Lattice constant c, by material and method

Cs2CdSe2O6 (R-3m)
- calculated, DFT-LDA: 20.16 Å
- calculated, r2SCAN meta-GGA: 20.95 Å
- calculated, GGA-PBEsol: 20.7 Å
- expt.: 20.801 Å (298 K, diffraction)

WC-type NbN (P-6m2)
- calculated, GGA-PBE: 2.881 Å
- calculated, GGA-PBEsol: 2.856 Å
- calculated, DFT-LDA: 2.84 Å
- calculated, r2SCAN meta-GGA: 2.876 Å
- expt.: 2.772 Å (WC type, N-deficient, NbN0.80-NbN0.90)
- expt.: 2.79 Å (diffraction)

LuAu2 (I4/mmm)
- calculated, DFT-LDA: 8.753 Å
- calculated, GGA-PBEsol: 8.843 Å
- calculated, PBE0: 8.989 Å
- calculated, HSE06 hybrid DFT: 8.948 Å
- calculated, r2SCAN meta-GGA: 8.914 Å
- expt.: 8.875 Å (MoSi2 type)

Fe3P (I-4)
- calculated, GGA-PBEsol: 4.314 Å
- calculated, r2SCAN meta-GGA: 4.372 Å
- calculated, HSE06 hybrid DFT: 4.767 Å
- calculated, PBE0: 4.767 Å
- calculated, GGA-PBE: 4.373 Å
- expt.: 4.45 Å (tetragonal)
- expt.: 4.458 Å (D0_e)
- expt.: 4.455 Å (body-centred tetragonal, X-ray diffraction)
- expt.: 4.463 Å (tetragonal schreibersite-type, single crystal, 300 K, X-ray diffraction)

C4H8I4Sn (P-421c)
- calculated, r²SCAN+D3(BJ): 7.31 Å
- calculated, HSE06+D3: 7.392 Å
- expt.: 7.405 Å (298 K, diffraction)

Ce3TiSb5 (P63/mcm)
- calculated, GGA-PBEsol: 6.138 Å
- expt.: 6.228 Å (295 K, powder X-ray diffraction)

hexagonal CsNiF3
- calculated, PBE+U: 5.285 Å
- calculated, GGA-PBEsol: 5.202 Å
- expt.: 5.22 Å (BaNiO3 type)
- expt.: 5.225 Å (diffraction)

layered antiperovskite Li7O2Br3
- calculated, r2SCAN meta-GGA: 21.61 Å
- calculated, HSE06 hybrid DFT: 21.69 Å
- calculated, GGA-PBEsol: 21.39 Å
- expt.: 21.61 Å (diffraction)